{"compound": "Pd8Pb3Si", "space_group": "P-6m2", "system": "at 12 GPa", "method": "r2SCAN", "lattice constant a [Å]": 4.448, "lattice constant c [Å]": 11.22, "density [g/cm³]": 12.96, "mean distance to the nearest neighbour [Å]": 2.581, "shortest distance from Pb to its first shell of neighbours [Å]": 2.568, "longest distance from Pb to its first shell of neighbours [Å]": 3.003}
{"compound": "Mg2ZnO3", "space_group": "P-3m1", "system": "-1% uniaxial strain along [0001]", "method": "PBEsol", "lattice constant a [Å]": 3.003, "lattice constant c [Å]": 7.235, "density [g/cm³]": 4.760, "mean distance to the nearest neighbour [Å]": 2.103, "shortest distance from O to its first shell of neighbours [Å]": 2.093, "longest distance from O to its first shell of neighbours [Å]": 2.133}
{"compound": "trigonal CdPbS2", "space_group": "P3m1", "system": "3 GPa", "method": "r2SCAN", "lattice constant a [Å]": 4.091, "lattice constant c [Å]": 7.759, "density [g/cm³]": 5.666, "mean distance to the nearest neighbour [Å]": 2.570, "shortest distance from S to its first shell of neighbours [Å]": 2.495, "longest distance from S to its first shell of neighbours [Å]": 2.734}
{"compound": "monoclinic CrMoSi2", "space_group": "P21", "system": "+1.6% biaxial strain parallel to (100)", "method": "r2SCAN", "lattice constant a [Å]": 4.669, "lattice constant b [Å]": 4.810, "lattice constant c [Å]": 4.797, "density [g/cm³]": 6.294, "mean distance to the nearest neighbour [Å]": 2.378, "shortest distance from Cr to its first shell of neighbours [Å]": 2.333}
{"compound": "monoclinic GeNi2Pd2Si3", "space_group": "Pm", "system": "+3% biaxial strain parallel to (001)", "method": "PBEsol", "lattice constant a [Å]": 5.563, "lattice constant b [Å]": 3.523, "lattice constant c [Å]": 5.683, "density [g/cm³]": 7.262, "mean distance to the nearest neighbour [Å]": 2.361, "shortest distance from Pd to its first shell of neighbours [Å]": 2.344}
{"compound": "monoclinic P2W", "space_group": "C2/m", "system": "-1% biaxial strain parallel to (001)", "method": "PBE", "lattice constant a [Å]": 8.441, "lattice constant b [Å]": 3.158, "lattice constant c [Å]": 7.535, "density [g/cm³]": 9.287, "mean distance to the nearest neighbour [Å]": 2.386, "shortest distance from P to its first shell of neighbours [Å]": 2.185, "experiment": "P2W (alpha, monoclinic OsGe2-type, C2/m): a = 8.49, b = 3.162, c = 7.456 Å (single crystal, single-crystal X-ray diffraction, on the paper's own axes); unstrained P2W (α, C2/m): density = 9.3 g/cm³"}
{"compound": "orthorhombic HfMoP2", "space_group": "Imm2", "system": "-0.8% axial strain in the [001] direction", "method": "PBE", "lattice constant a [Å]": 3.267, "lattice constant b [Å]": 3.431, "lattice constant c [Å]": 11.48, "density [g/cm³]": 8.678, "mean distance to the nearest neighbour [Å]": 2.505, "shortest distance from Hf to its first shell of neighbours [Å]": 2.585}
{"compound": "HfTaNbN3", "space_group": "P21/m", "system": "-1.6% uniaxial strain along [100]", "method": "PBEsol", "lattice constant a [Å]": 5.422, "lattice constant b [Å]": 3.102, "lattice constant c [Å]": 7.669, "density [g/cm³]": 12.73, "mean distance to the nearest neighbour [Å]": 2.171, "shortest distance from Ta to its first shell of neighbours [Å]": 2.129}
{"compound": "monoclinic GeNi2Pt2Si3", "space_group": "Pm", "system": "+2% biaxial strain parallel to (100)", "method": "PBE", "lattice constant a [Å]": 5.358, "lattice constant b [Å]": 3.572, "lattice constant c [Å]": 6.062, "density [g/cm³]": 9.512, "mean distance to the nearest neighbour [Å]": 2.367, "shortest distance from Pt to its first shell of neighbours [Å]": 2.373}
{"compound": "rhombohedral Cd2S4SeZn3", "space_group": "R3m", "system": "-1.2% biaxial strain parallel to (0001)", "method": "PBEsol", "lattice constant a [Å]": 3.885, "lattice constant c [Å]": 49.60, "density [g/cm³]": 4.827, "mean distance to the nearest neighbour [Å]": 2.379, "shortest distance from S to its first shell of neighbours [Å]": 2.311, "longest distance from S to its first shell of neighbours [Å]": 2.496}
{"compound": "orthorhombic As2K2PbV", "space_group": "Ibam", "method": "PBE", "lattice constant a [Å]": 7.622, "lattice constant b [Å]": 15.23, "lattice constant c [Å]": 6.276}
{"compound": "monoclinic MgS6Zn5", "space_group": "Cm", "system": "+3% axial strain in the [001] direction", "method": "PBE", "lattice constant a [Å]": 14.23, "lattice constant b [Å]": 3.850, "lattice constant c [Å]": 9.522, "density [g/cm³]": 3.602, "mean distance to the nearest neighbour [Å]": 2.373, "shortest distance from S to its first shell of neighbours [Å]": 2.360}
{"compound": "GeSiO4", "space_group": "Cmmm", "method": "r2SCAN", "lattice constant a [Å]": 6.047, "lattice constant b [Å]": 6.112, "lattice constant c [Å]": 2.776, "density [g/cm³]": 5.332, "mean distance to the nearest neighbour [Å]": 1.804, "shortest distance from Si to its first shell of neighbours [Å]": 1.794}
{"compound": "orthorhombic FePt3", "space_group": "Cmmm", "system": "+4.5% biaxial strain parallel to (001)", "method": "PBEsol", "lattice constant a [Å]": 5.677, "lattice constant b [Å]": 8.053, "lattice constant c [Å]": 2.665, "density [g/cm³]": 17.48, "mean distance to the nearest neighbour [Å]": 2.665, "shortest distance from Fe to its first shell of neighbours [Å]": 2.665, "experiment": "unstrained FePt3 (isoferroplatinum, Pm-3m): density = 18.42 g/cm³ (calculated from X-ray cell)"}
{"compound": "monoclinic Al8EuSc", "space_group": "C2/m", "system": "-2.25% axial strain in the [010] direction", "method": "LDA", "lattice constant a [Å]": 12.10, "lattice constant b [Å]": 4.152, "lattice constant c [Å]": 7.926, "density [g/cm³]": 3.637, "mean distance to the nearest neighbour [Å]": 2.642, "shortest distance from Eu to its first shell of neighbours [Å]": 3.216}
{"compound": "hexagonal CrSi2", "space_group": "P6422", "method": "PBE", "lattice constant a [Å]": 4.413, "lattice constant c [Å]": 6.372, "density [g/cm³]": 5.014, "mean distance to the nearest neighbour [Å]": 2.476, "shortest distance from Cr to its first shell of neighbours [Å]": 2.478, "longest distance from Cr to its first shell of neighbours [Å]": 2.552, "experiment": "a = 4.42 Å (γ hP9), density = 4910 kg/m³ (C40)"}
{"compound": "chalcopyrite As2CdSn", "space_group": "I-42d", "method": "PBEsol", "lattice constant a [Å]": 6.111, "lattice constant c [Å]": 12.01, "density [g/cm³]": 5.643, "mean distance to the nearest neighbour [Å]": 2.628, "experiment": "a = 6.09, c = 11.94 Å, density = 5.72 g/cm³ (chalcopyrite)"}
{"compound": "tetragonal Ba3O9TaTi2", "space_group": "P4/mmm", "system": "-1% axial strain in the [110] direction", "method": "PBE", "lattice constant a [Å]": 4.051, "lattice constant c [Å]": 12.34, "density [g/cm³]": 6.830, "mean distance to the nearest neighbour [Å]": 2.168, "shortest distance from Ba to its first shell of neighbours [Å]": 2.791, "longest distance from Ba to its first shell of neighbours [Å]": 2.993}
{"compound": "tetragonal CaO6SrTa2", "space_group": "I-42m", "method": "PBEsol", "lattice constant a [Å]": 5.593, "lattice constant c [Å]": 8.047, "density [g/cm³]": 7.726, "mean distance to the nearest neighbour [Å]": 2.124, "shortest distance from Ta to its first shell of neighbours [Å]": 2.012, "longest distance from Ta to its first shell of neighbours [Å]": 2.014}
{"compound": "cubic Al2BNiTa3", "space_group": "Fd-3m", "method": "PBE", "lattice constant a [Å]": 11.74}
{"compound": "tetragonal Ag7As4Mn", "space_group": "P-42m", "system": "1 GPa", "method": "PBE", "lattice constant a [Å]": 6.330, "lattice constant c [Å]": 6.202, "density [g/cm³]": 7.414, "mean distance to the nearest neighbour [Å]": 2.559, "mean distance from the Ag site to its first shell of neighbours [Å]": 2.944}
{"compound": "orthorhombic Al2Fe3O6", "space_group": "Pnnm", "method": "PBE+U", "lattice constant a [Å]": 5.016, "lattice constant b [Å]": 5.846, "lattice constant c [Å]": 8.942}
{"compound": "S2Zr", "system": "isolated sheet", "method": "PBE", "lattice constant a [Å]": 3.684, "mean distance to the nearest neighbour [Å]": 2.574, "height between the outermost atoms [Å]": 2.899, "shortest distance from Zr to its first shell of neighbours [Å]": 2.574, "longest distance from Zr to its first shell of neighbours [Å]": 2.574}
{"compound": "tetragonal CoO4Y2", "space_group": "I4/mmm", "system": "4 GPa", "method": "PBEsol", "lattice constant a [Å]": 3.750, "lattice constant c [Å]": 11.59, "density [g/cm³]": 6.131, "mean distance to the nearest neighbour [Å]": 2.056, "mean distance from the Co site to its 4 nearest neighbours [Å]": 1.875}
{"compound": "monoclinic Ru6Ta5Ti", "space_group": "P2/m", "system": "3 GPa", "method": "r2SCAN", "lattice constant a [Å]": 5.391, "lattice constant b [Å]": 4.346, "lattice constant c [Å]": 7.921, "density [g/cm³]": 14.02, "mean distance to the nearest neighbour [Å]": 2.633, "shortest distance from Ta to its first shell of neighbours [Å]": 2.618}
{"compound": "orthorhombic AgCuIn2", "space_group": "Pmm2", "system": "8 GPa", "method": "r2SCAN", "lattice constant a [Å]": 3.079, "lattice constant b [Å]": 4.300, "lattice constant c [Å]": 5.312, "density [g/cm³]": 9.469, "mean distance to the nearest neighbour [Å]": 2.774, "shortest distance from In to its first shell of neighbours [Å]": 2.759}
{"compound": "monoclinic C3Ta2W", "space_group": "C2/m", "system": "+1.2% axial strain in the [010] direction", "method": "PBEsol", "lattice constant a [Å]": 13.56, "lattice constant b [Å]": 3.157, "lattice constant c [Å]": 6.189, "density [g/cm³]": 14.97, "mean distance to the nearest neighbour [Å]": 2.193, "shortest distance from Ta to its first shell of neighbours [Å]": 2.191}
{"compound": "rhombohedral Hf3N8Si3", "space_group": "R-3m", "method": "PBE", "lattice constant a [Å]": 6.025, "lattice constant c [Å]": 14.67, "density [g/cm³]": 7.905, "mean distance to the nearest neighbour [Å]": 1.902}
{"compound": "GaAl2As3", "space_group": "Imm2", "system": "at 3 GPa", "method": "PBEsol", "lattice constant a [Å]": 3.964, "lattice constant b [Å]": 11.89, "lattice constant c [Å]": 5.599, "density [g/cm³]": 4.386, "mean distance to the nearest neighbour [Å]": 2.425, "shortest distance from As to its first shell of neighbours [Å]": 2.423}
{"compound": "ZrTi3VN5", "space_group": "I4mm", "method": "PBE", "lattice constant a [Å]": 3.053, "lattice constant c [Å]": 21.57, "density [g/cm³]": 5.880, "mean distance to the nearest neighbour [Å]": 2.085}
{"compound": "InGa2AlO6", "space_group": "Cm", "method": "PBE", "lattice constant a [Å]": 12.52, "lattice constant b [Å]": 3.130, "lattice constant c [Å]": 6.067, "density [g/cm³]": 5.421, "mean distance to the nearest neighbour [Å]": 1.898, "β of the conventional cell [°]": 103.7}
{"compound": "HfTi5N6", "space_group": "C2/m", "system": "-0.8% uniaxial strain along [100]", "method": "PBEsol", "lattice constant a [Å]": 9.458, "lattice constant b [Å]": 4.273, "lattice constant c [Å]": 6.048, "density [g/cm³]": 7.184, "mean distance to the nearest neighbour [Å]": 2.087, "shortest distance from N to its first shell of neighbours [Å]": 2.062}